compound	symmetry	case	theory	result	measured
Mo<sub>3</sub>Se<sub>4</sub>Te<sub>4</sub>V	Pm	-	r²SCAN+rVV10	length of lattice vector a 5.935 Å; unit-cell edge length b 3.433 Å; cell parameter along the c axis 13.73 Å; density 6.923 g/cm3; ⟨d<sub>NN</sub>⟩ 2.574 Å; cell angle beta (conventional cell) 92.35 °	-
TiOCl	Pmmn	-0.75% uniaxial strain along [010]	r²SCAN+D3(BJ)	length of lattice vector a 3.245 Å; unit-cell edge length b 3.958 Å; cell parameter along the c axis 7.455 Å; density 3.445 g/cm3; ⟨d<sub>NN</sub>⟩ 2.123 Å; smallest first-neighbour distance of titanium 1.982 Å	TiOCl (Pmmn): a = 3.365 Å (short in-plane axis, on the paper's own axes); unstrained TiOCl (Pmmn): density = 3.14 g/cm³ (298 K)
n-butane (C<sub>4</sub>H<sub>10</sub>)	-	at a pressure of 1 GPa	HSE06+D3	length of lattice vector a 5.486 Å; unit-cell edge length b 4.976 Å; cell parameter along the c axis 7.466 Å; density 0.980 g/cm3; ⟨d<sub>NN</sub>⟩ 1.092 Å; smallest first-neighbour distance of hydrogen 1.090 Å	C4H10 (P21/c): a = 5.708, b = 5.174, c = 7.87 Å (65 K, neutron powder diffraction, on the paper's own axes)
Hf3Ta4TiSi4	Amm2	-	r2SCAN meta-GGA	length of lattice vector a 5.119 Å; unit-cell edge length b 8.853 Å; cell parameter along the c axis 8.881 Å; density 11.71 g/cm3; ⟨d<sub>NN</sub>⟩ 2.616 Å; smallest first-neighbour distance of tantalum 2.641 Å	-
Au<sub>4</sub>Ga	I-42m	-	r2SCAN meta-GGA	length of lattice vector a 5.859 Å; cell parameter along the c axis 5.505 Å; density 15.07 g/cm3; ⟨d<sub>NN</sub>⟩ 2.577 Å	-
CKN<sub>5</sub>O<sub>2</sub>	Cc	(001) biaxial strain, ε = -1.5%	HSE06 hybrid DFT	length of lattice vector a 11.40 Å; unit-cell edge length b 5.133 Å; cell parameter along the c axis 8.927 Å; density 1.952 g/cm3; ⟨d<sub>NN</sub>⟩ 1.453 Å; smallest first-neighbour distance of carbon 1.326 Å	-
hexagonal Fe<sub>3</sub>Ge	-	uniaxial strain ∥ [0001]: -1.2%	DFT (PBEsol)	length of lattice vector a 5.091 Å; cell parameter along the c axis 4.111 Å; density 8.643 g/cm3; ⟨d<sub>NN</sub>⟩ 2.499 Å; smallest first-neighbour distance of germanium 2.546 Å; largest Ge–ligand distance in the first coordination shell 2.548 Å	unstrained Fe3Ge (DO19 (Ni3Sn type), P63/mmc): a = 5.174, c = 4.222 Å (powder, X-ray diffraction)
Sr6In2O	Fm-3m	-	r2SCAN meta-GGA	length of lattice vector a 10.68 Å; density 4.209 g/cm3; ⟨d<sub>NN</sub>⟩ 2.841 Å; smallest first-neighbour distance of strontium 2.574 Å; largest Sr–ligand distance in the first coordination shell 2.574 Å	-
AsCu<sub>3</sub>S<sub>4</sub>	I-42m	-	r2SCAN meta-GGA	length of lattice vector a 5.258 Å; cell parameter along the c axis 10.47 Å; density 4.517 g/cm3; ⟨d<sub>NN</sub>⟩ 2.265 Å; smallest first-neighbour distance of sulfur 2.256 Å; largest S–ligand distance in the first coordination shell 2.299 Å	a = 5.29, c = 10.438 Å (single crystal, single-crystal X-ray diffraction), density = 4.4 g/cm³ (luzonite)
Cu<sub>2</sub>SSe<sub>2</sub>Si	Cmc2<sub>1</sub>	-	r2SCAN meta-GGA	length of lattice vector a 11.43 Å; unit-cell edge length b 6.578 Å; cell parameter along the c axis 6.223 Å; density 4.901 g/cm3; ⟨d<sub>NN</sub>⟩ 2.243 Å	-
BiO<sub>4</sub>Ta	P-4m2	-	r2SCAN meta-GGA	length of lattice vector a 3.584 Å; cell parameter along the c axis 5.801 Å; density 10.12 g/cm3; ⟨d<sub>NN</sub>⟩ 2.129 Å	BiO4Ta (phase not stated): density = 9.149 g/cm³ (from XRD lattice parameters)
C4H8N2O2S	P-1	-	HSE06+D3	length of lattice vector a 5.725 Å; unit-cell edge length b 7.110 Å; cell parameter along the c axis 8.693 Å; density 1.520 g/cm3; ⟨d<sub>NN</sub>⟩ 1.159 Å	a = 5.777 Å (single crystal, 173 K, single-crystal diffraction, on the paper's own axes)
CSiTiV	P-3m1	uniaxial strain ∥ [0001]: -1.6%	r2SCAN meta-GGA	length of lattice vector a 3.011 Å; cell parameter along the c axis 12.15 Å; density 4.834 g/cm3; ⟨d<sub>NN</sub>⟩ 2.186 Å; smallest first-neighbour distance of vanadium 2.041 Å; largest V–ligand distance in the first coordination shell 2.041 Å	-
AgAuCuIn	Pmm2	-	DFT (PBEsol)	length of lattice vector a 4.535 Å; unit-cell edge length b 5.912 Å; cell parameter along the c axis 4.954 Å; density 12.09 g/cm3; ⟨d<sub>NN</sub>⟩ 2.797 Å	-
Ag3AuO6	P1	-	DFT (PBEsol)	length of lattice vector a 3.745 Å; unit-cell edge length b 5.519 Å; cell parameter along the c axis 6.673 Å; density 8.152 g/cm3; ⟨d<sub>NN</sub>⟩ 1.974 Å	-
MgHg2Hf3Ti3Ag3	Cmm2	+0.5% uniaxial strain along [010]	r2SCAN meta-GGA	length of lattice vector a 4.342 Å; unit-cell edge length b 13.15 Å; cell parameter along the c axis 8.050 Å; density 10.32 g/cm3; ⟨d<sub>NN</sub>⟩ 2.889 Å; smallest first-neighbour distance of magnesium 2.824 Å	-